1. strontium hafnium oxide (SrHfO<sub>3</sub>) (space group Amm2): PBEsol (remark: doubtful) orientationally averaged effective hole mass (harmonic average) 1.154 m0
2. MgZn<sub>2</sub>O<sub>3</sub> (space group P6<sub>3</sub>mc), ε<sub>biax</sub> = +3% in the (10-10) plane, all other strains zero: PBE avg. NN distance r<sub>NN</sub> 2.033 Å, distance from magnesium to the closest atom in its first coordination shell 2.018 Å, longest Mg bond length in the first coordination shell 2.048 Å
3. Cs<sub>2</sub>AuInI<sub>6</sub> (space group P4/mmm): MACE-MPA-0 (machine-learned potential) formation enthalpy -0.96 eV per atom
4. ordered Sn<sub>0.75</sub>Ge<sub>0.25</sub>O<sub>2</sub> (space group P2): HSE06@PBE computed energy band gap 3.02 eV
5. ZrSi<sub>3</sub>O<sub>8</sub> (space group R3m): vdW-DF-C09 (remark: doubtful: it includes the strain energy of another functional's geometry) formation enthalpy -2.74 eV per atom
6. HfSiC<sub>2</sub> (space group R3m): PBE atomic volume 13.4 Å³ per atom
7. ordered Ge<sub>0.75</sub>Sn<sub>0.25</sub> (space group P-4m2): PBE second-order elastic constant C<sub>33</sub> 84.88 GPa, second-order elastic constant C<sub>44</sub> 41.64 GPa, Poisson's ratio from the Hill-averaged bulk and shear moduli 0.228, hardness (Vickers, empirical estimate) 5.110 GPa, polycrystalline longitudinal sound velocity 4.302 km/s, polycrystalline transverse sound velocity 2.552 km/s
8. LiPbAlBi<sub>2</sub> (space group Pmmm): LDA (remark: doubtful: the k-mesh, or the interpolation on it, may be too coarse) N(E) within ~0.2 eV of E<sub>F</sub> 0.512 states/eV per atom
9. Sn2SSe (space group Pmm2): PET-OMAD-S (machine-learned potential) atomic volume 25.2 Å³ per atom
10. Sr<sub>2</sub>Ti<sub>2</sub>As<sub>2</sub>OF<sub>2</sub> (space group I4/mmm): r2SCAN formation enthalpy -2.65 eV per atom
11. elemental selenium (Se) (space group Pm-3m): LDA (remark: doubtful) relative total energy (P3121 phase taken as zero) 73.27 meV/atom
12. ordered Si<sub>0.5</sub>Ge<sub>0.5</sub> (space group Imm2): r2SCAN electron effective mass m* 0.26 m0
13. Ge<sub>3</sub>Ga<sub>2</sub>Se<sub>6</sub> (space group R3m): MACE-MPA-0 (machine-learned potential) (remark: doubtful: it includes the strain energy of another functional's geometry) formation enthalpy -0.32 eV per atom
14. zirconium chloride (ZrCl<sub>4</sub>) (space group P2/c): PBE+D3(BJ) atomic volume 27.6 Å³ per atom; vs experiment: volume 27.82 Å³/atom (diffraction)
15. Sc<sub>2</sub>Se<sub>2</sub>Te, free-standing 2D crystal, strained +1.2% along both in-plane axes: LDA electron effective mass m* 0.74 m0
16. Sn<sub>2</sub>SiC (space group P-6m2): rev-vdW-DF2 N(E) within ~0.2 eV of E<sub>F</sub> 0.429 states/eV per atom, Fermi-surface average of v<sub>F</sub> 3.859 10⁵ m/s
17. ReSTe (space group P-6m2), at a pressure of 4 GPa: r²SCAN+rVV10 N(E) within ~0.2 eV of E<sub>F</sub> 0.585 states/eV per atom, spin polarization P close to the Fermi level 25.66 %, largest atomic spin magnetic moment 0.756 μB
18. LuScGa2O6 (space group P-3m1): revPBE computed energy band gap 2.71 eV
19. ordered Pb<sub>4</sub>CdS<sub>2.5</sub>Te<sub>2.5</sub> (space group Cm), -2% strain applied along the [100] axis: SevenNet-0 (machine-learned potential) atomic volume 30.3 Å³ per atom
20. WVS4 (space group R3m, #160), in the unit cell of WMoS4: PBE+D3(BJ) N(E) within ~0.2 eV of E<sub>F</sub> 0.306 states/eV per atom, spin polarization P close to the Fermi level -37.26 %, largest atomic spin magnetic moment 0.708 μB
21. MoCrBi4 (space group C2, #5), uniaxial [001] strain of +3%, laterally clamped: PBEsol computed energy band gap 0.00 eV
22. SrGa2As2 (space group P21/c): PBEsol orientationally averaged effective hole mass (harmonic average) 0.535 m0
23. ordered Cd<sub>0.5</sub>Zn<sub>0.5</sub>O (space group Cmmm): PBEsol atomic volume 14.6 Å³ per atom
24. YSc<sub>4</sub>N<sub>5</sub> (space group R-3m): MACE-MPA-0+D3(BJ) (machine-learned potential) (remark: without LO-TO splitting) ω<sub>max</sub>(Γ) 648 cm^-1